Calculated properties

According to MS-PBEl, BrCu3I2 (Imm2) has a hole effective mass (harmonic mean over directions) of 0.512 m_e.
At the vdW-DF-cx level, Ir3NiSi2 (I-42d) shows a near-Fermi-level density of states (DOS, window half-width ≈ 0.4 eV) of 0.643 states/eV per atom.
According to PBEsol, Cd2Mg4S3Se3 (P3m1) has a lowest optical phonon frequency at Γ (imaginary shown as negative) of 25.51 cm⁻¹.
According to r2SCAN, N5SnY4 (I4/m) has a near-Fermi-level density of states (DOS, window half-width ≈ 0.2 eV) of 0.237 states/eV per atom.
At the r2SCAN level, Au6Sn5 (C2/c) (-0.75% biaxial strain in the (001) plane) shows a cell length a of 12.05 Å, a lattice parameter b of 7.642 Å, a lattice constant c of 10.91 Å, a density of 11.85 g/cc, an average distance from each atom to its closest neighbor of 2.763 Å and a shortest Sn nearest-neighbour distance of 2.711 Å.
According to r2SCAN, AsSe (P6_3/mmc) (at 4.5 GPa) (remark: doubtful) has a near-Fermi-level density of states (DOS, window half-width ≈ 0.2 eV) of 0.497 states/eV per atom.
At the GLLB-SC level, Al4Ga3InN8 (P3m1) shows a hole effective mass (harmonic mean over directions) of 0.949 m_e.
According to r2SCAN, AuTa (P4/mmm) has a cell length a of 2.885 Å, a lattice constant c of 4.157 Å, a density of 18.13 g/cc and an average distance from each atom to its closest neighbor of 2.885 Å.
At the r2SCAN level, BCo (I4_1/amd) shows a near-Fermi-level density of states (DOS, window half-width ≈ 0.2 eV) of 0.628 states/eV per atom, a Hill shear modulus of 156.1 GPa, a Young's modulus (Voigt–Reuss–Hill average) of 402.2 GPa, an elastic stiffness coefficient c11 of 453.1 GPa, an elastic stiffness coefficient c12 of 234.6 GPa and an elastic stiffness coefficient c13 of 224.8 GPa.
At the GLLB-SC level, O6SrTa2 (C2/m) (remark: doubtful) shows a hole effective mass (harmonic mean over directions) of 1.566 m_e.
According to PBEsol+SOC, AlB2-type PuB2 (P6/mmm) (+3% uniaxial strain along [0001]) (remark: not the ground state) has a calculated electronic band gap of 0.00 eV.
According to r2SCAN, Au6CuAl2 (C2/m) (+2.4% biaxial strain in the (001) plane) has a near-Fermi-level density of states (DOS, window half-width ≈ 0.2 eV) of 0.278 states/eV per atom and an elastic strain energy of 4.785 meV atom⁻¹.
At the HISS level, CrWZr10 (P-1) (-0.8% biaxial strain in the (001) plane) shows a calculated electronic band gap of 0.00 eV.
At the r2SCAN level, MgPb3S2SeTe (I4mm) (-0.8% uniaxial strain along [110]) shows a photon energy at which the absorption coefficient reaches 10 μm⁻¹ of 1.777 eV, a reflectance R at λ = 589 nm of 42.54 %, an index of refraction at 589 nm of 4.492, an optical constant k at λ = 589 nm of 1.053, an index of refraction at 193 nm of 1.315 and an optical constant k at λ = 193 nm of 1.918.
At the MACE-MPA-0 (machine-learned potential) level, CrFe3Se4 (P-43m) shows an incompressibility of 34 GPa.
At the LDA level, Al2CoPt2 (I4/mmm) shows a near-Fermi-level density of states (DOS, window half-width ≈ 0.2 eV) of 0.942 states/eV per atom, a spin polarization near the Fermi level of -70.70 % and a largest on-site spin moment of 1.538 μB.
According to PET-OMat-S (machine-learned potential), 4H-Ag (+1.5% shear strain between [1-100] and [11-20]) has an elastic strain energy of 0.354 meV atom⁻¹ and a shear stress component of 0.387 GPa.
At the HSE06 level, Fe2CoMn3 (P2/m) shows a net magnetization of 0.00 Bohr magnetons per atom.
According to SCAN0, BaLa2MgS5 (I4/mcm) has a calculated electronic band gap of 3.24 eV.
According to PBEsol, Cu2HgSiS2TeSe (P1) (-1.5% biaxial strain in the (001) plane) has a volume of 21.4 Å^3/atom.
According to PBEsol, Gd2AgZn (P4/mmm) has a near-Fermi-level density of states (DOS, window half-width ≈ 0.2 eV) of 0.880 states/eV per atom, an average electron speed at the Fermi level of 2.773 10⁵ m/s, a spin polarization near the Fermi level of 4.10 % and a largest on-site spin moment of 7.129 μB.
According to r2SCAN, KSbSr (P4/nmm) has a volume of 44.3 Å^3/atom.
At the PBEsol level, Co4IrTa (F-43m) (+1.5% biaxial strain in the (001) plane) (remark: doubtful) shows an E_MCA (positive: easy axis, negative: easy plane) of 0.055 meV atom⁻¹ and a magnetocrystalline anisotropy constant K (K > 0 for an easy axis) of 0.735 MJ/m³.
At the HSE06 level, In2Ga3Al3As8 (P3m1) (-2.4% biaxial strain in the (10-10) plane) shows a calculated smallest direct gap of 1.021 eV.
At the PET-OMat-S (machine-learned potential) level, AlB2-type B2Mo shows a volume of 8.8 Å^3/atom. When B2Mo (P6/mmm) is measured, the volume is 8.14 Å³/atom (diffraction).
At the PBEsol level, C8Cr3Hf2Ta3 (P2/m) shows a shortest Ta nearest-neighbour distance of 2.195 Å and a first-shell Ta bond distance (max.) of 2.205 Å.
At the PBEsol level, PdSe2Tl2 (Immm) (on the lattice of K2PdSe2) shows a near-Fermi-level density of states (DOS, window half-width ≈ 0.2 eV) of 0.153 states/eV per atom.
At the DD-r2SCANH level, Br6CdSi (R-3) shows a calculated smallest direct gap of 2.711 eV.
According to LDA, ordered Cs1.5Rb0.5Se (P-4m2) has an incompressibility of 18 GPa.
According to r2SCAN, AlCuNd (P-62m) has a net magnetization of 1.14 Bohr magnetons per atom. In experiments on AlCuNd (P-62m), the saturation moment per atom is 0.6 μB (Fe2P type, printed per rare-earth atom).
At the HISS level, As3SeS2Cl3 (P1) (P1 order with 33% unlike pairs) shows a calculated electronic band gap of 0.55 eV.
At the rigid-ion Morse (force field) level, Ba3Sc4O9 (R-3) shows a Hill shear modulus of 63.87 GPa, a Young's modulus (Voigt–Reuss–Hill average) of 164.6 GPa, a νH of 0.289, a vL (polycrystal) of 6.407 km/s, an isotropic aggregate VS of 3.492 km/s and a Debye temperature ΘD from the average sound velocity of 474.7 K.